r²SCAN gives Nd2Co2Al (space group Immm, orthorhombic) a cobalt electric field gradient (Vzz) of -3.29 ×10²¹ V/m², an asymmetry parameter of the electric field gradient at Co of 0.50, a modulus of the cobalt nuclear quadrupole coupling e²Qq/h of 33.4 MHz, a highest-frequency Co NQR line of 6.98 MHz, an aluminum electric field gradient (Vzz) of 2.03 ×10²¹ V/m² and an asymmetry parameter of the electric field gradient at Al of 0.60.
r²SCAN predicts that ZrCu2Zn3 (space group P6/mmm, hexagonal) (remark: metallic, and in good metals electrons carry most of the heat) has an electronic thermal conductivity κe at 300 K estimated using the Wiedemann-Franz law of 29 W m-1 K-1, a K/G of 1.83, a longitudinal speed of sound of 5.37 km s⁻¹, a transverse speed of sound of 3.02 km s⁻¹, an average sound velocity of 3.36 km s⁻¹, a Debye temp. of 410 K and a κ_min of 1.1 W m-1 K-1.
r2SCAN+rVV10 predicts that C22H16Cl2N6O4 (space group P-1, triclinic) has a conduction-band effective mass of 20.00 m_e.
r²SCAN predicts that CsLuW2O8 (space group P2/c, monoclinic) has a B0 of 45 GPa.
r²SCAN predicts that La6FeGe2 (space group P-62m) has a shear modulus G of 27.4 GPa, a modulus of elasticity of 69.0 GPa, a Poisson's ratio σ of 0.26, a calculated density of 6.62 g/cm3, a bulk modulus B of 47.8 GPa and a universal anisotropy index (5G_V/GR + KV/KR − 6) of 0.06.
r²SCAN gives HfCu2 (space group I4/mmm, tetragonal) an average partial charge on hafnium by Bader partitioning of 1.38 e and an average partial charge on copper by Bader partitioning of -0.69 e.
r²SCAN predicts that LaZn2Ga2 (space group I4/mmm) has a density of states at the Fermi level of 0.27 per eV per atom.
In the lab, Ba2LaBiO6 (C2/m) shows a band gap of 1.6 eV (optical absorption). HSE gives Ba2LaBiO6 (space group P21/c, monoclinic) a calculated band gap Eg of 3.5 eV.
r²SCAN predicts that Li3Ni2H7 (space group I4/mmm) has an atomic volume of 7 Å³ per atom.
r²SCAN gives Hf2MoIr (space group Fm-3m, cubic) a Hf 5d orbital occupancy per atom of 3.0, a normalized first moment of the occupied Hf 5d projected density of states about EF of -2.24 eV, a Mo 4d orbital occupancy per atom of 5.6, a normalized first moment of the occupied Mo 4d projected density of states about EF of -1.27 eV, an Ir 5d orbital occupancy per atom of 7.9 and a normalized first moment of the occupied Ir 5d projected density of states about EF of -3.14 eV.
r2SCAN+rVV10 gives C4H4CuN3O3 (space group Pnma, orthorhombic) an a-axis hole mass mh,a of 3.3 m_e, a b-axis hole effective mass of 16 m_e and a hole effective mass along the c axis of 19 m_e.
r²SCAN gives Pd8AgGe2 (space group Immm, orthorhombic) an interband part of Im ε(ω) at a photon energy of 3 eV of 10 and an interband part of Im ε(ω) at a photon energy of 5 eV of 5.4.